Computed values

At the r²SCAN+rVV10 with independent particles and HSE06's gap, at 589 nm level, barium trisulfide in #113 shows a refractive-index anisotropy Δn at 589 nm (when below the direct energy gap) of 0.181 and a sub-direct-gap refractive index n(589 nm) of 2.53. At the r2SCAN level, TlBO3 in #167 (temperature: 300) shows a LTC in the direction of easiest heat flow at 300 K from the phonon Boltzmann equation at the r2SCAN level of 6.72 W m-1 K-1, a 300 K lattice thermal conductivity (LTC) in the lowest-κ direction from r2SCAN Boltzmann transport calculations of 6.38 W m-1 K-1, a ratio of largest to smallest principal lattice thermal conductivity at 300 K from the phonon Boltzmann equation at the r²SCAN level of 1.05, a directionally averaged lattice thermal conductivity κl at 300 K for a monoisotopic composition (Peierls–Boltzmann equation, r2SCAN) of 6.54 W m-1 K-1, an average frequency-normalised phonon broadening at 300 K at the r2SCAN level of 2.0 % and a phonon mean-free-path at a normalised accumulated thermal conductivity of 0.5 at 300 K (Peierls–Boltzmann equation, r²SCAN) of 27.1 nm. At the PBEsol level, Cd(IO3)2 in P21 shows a ΔEf of -0.6 eV per atom. According to r2SCAN, alpha-Na2MgPb has a computed band gap Eg of 0.0 eV. As measured, it has a band gap of 0 eV (metallic, no gap).